Simulation summary

crystal  symmetry  system  experimental value  functional  remark  result
orthorhombic GeO2  Pnma  (100) surface plane, film 7.2 angstroms in thickness  bulk GeO2 (rutile, P42/mnm): band gap = 4.68 eV (10 K, optical absorption)  GW (G₀W₀@r2SCAN)  -  computed minimum direct band gap 5.654 eV
orthorhombic Cd2STe  Pmc2_1  -  -  r2SCAN+D3(BJ)  -  volume per atom 29.5 Å³ per atom
monoclinic In5Ga3Te4Se4  Cm  -  -  PET-MAD-S 1.6+D3(BJ) (machine-learned potential)  -  bulk modulus K 24 GPa
monoclinic Ag4TaVP2O12  Cm  -  -  PBEsol  doubtful  electron band mass 3.50 mₑ
Ba2LaRuO6  R-3  Zn substituting for Ru, 1 in 4  -  r2SCAN  not the ground state  lattice constant a 6.068 Å; lattice constant c 14.69 Å; average bond length at the dopant site (6 nearest neighbors) 2.027 Å; change in average atomic volume -0.481 %
tetragonal Zr2Cu2GeSiAs2  P-4m2  -  -  r2SCAN  -  density of states N(E) averaged over approximately EF ± 0.4 eV 0.181 states/eV per atom
tetragonal Ca2Zn4InGa3  P-4m2  tin substituting for indium, substituted fraction x = 1/4  -  r2SCAN  doubtful  substitution energy 0.15 eV
trigonal Al3B3P4As2  P3m1  neutral arsenic vacancy (4-fold site), 48-atom supercell  -  PBEsol+D3(BJ)  doubtful: the moment doesn't fit the electron count, so bands are partly filled on this k-mesh  total spin magnetic moment of the cell 0.579 μB; largest single-site spin moment (m_max) 0.068 μB
orthorhombic VCu3O6  Cmc2_1  (100) surface plane, film 7.9 angstroms in thickness  -  LDA  -  density of states N(E) averaged over approximately EF ± 0.2 eV 0.596 states/eV per atom; electron spin polarization in an energy window around EF 2.78 %; largest single-site spin moment (m_max) 0.468 μB
monoclinic CdSn2O2Br2  C2/m  -  -  LDA  -  volume per atom 21.3 Å³ per atom
NiCo2Te4  I41/amd  neutral Ni interstitial, 28-atom cell, from the pure elements  -  HSE06  doubtful: it includes the strain energy of another functional's geometry  E_form 0.26 eV
tetragonal Mo2FeB2  P4/mbm  gallium substituting for boron, substituted fraction x = 1/12  -  HSE06  doubtful: it includes the strain energy of another functional's geometry  substitution energy 2.66 eV
ScZr2Au6  C2/m  (010) surface, 23.0 Å film  -  vdW-DF3-opt2  -  workfunction 4.72 eV
cubic Zr3Ir  Pm-3n  -  Zr3Ir (I-42m): volume = 20.59 Å³/atom (diffraction)  r2SCAN  -  volume per atom 19.7 Å³ per atom
monoclinic AgCdAlTe3  Cm  -  -  r2SCAN+D4  -  E_form -0.44 eV per atom
MAX-phase V2GaC  -  lithium substituting for gallium, substituted fraction x = 1/8  -  PET-OMat-S (machine-learned potential)  -  substitution energy 1.21 eV
tetragonal CoGaGe  P4/nmm  (001) surface plane, film 10.9 angstroms in thickness  -  HSE06  -  net magnetization 0.33 μB/atom
C15 TaV2  -  bismuth substituting for tantalum, 25% Bi doping  -  HSE06  -  density of states N(E) averaged over approximately EF ± 0.4 eV 0.732 states/eV per atom
monoclinic Ti3Ta3Si4  C2  neutral titanium vacancy (site 2 of 2), 30-atom supercell, elemental reference states  -  PBEsol  doubtful: it relaxed to a cell whose proportions differ from the given one's by over 8%  E_form 3.87 eV
monoclinic Pt2Au3Ag2  C2/m  -  -  PBEsol  -  computed band gap Eg 0.00 eV
tetragonal CsCuF3  P4/mbm  (101) surface plane, film 8.4 angstroms in thickness  -  HSE06  -  largest single-site spin moment (m_max) 0.822 μB
tetragonal Pt2Cu3  P4_2/m  (001) surface plane, film 7.6 angstroms in thickness  -  optPBE-vdW  doubtful: it includes the strain energy of another functional's geometry  γ_surf 1.76 J/m^2
hexagonal InBi  P-6m2  (11-20) surface plane, film 12.0 angstroms in thickness  -  HSE06  doubtful  workfunction 3.83 eV
orthorhombic CsRbTe3  Cmc2_1  -  -  PBEsol  -  E_form -0.73 eV per atom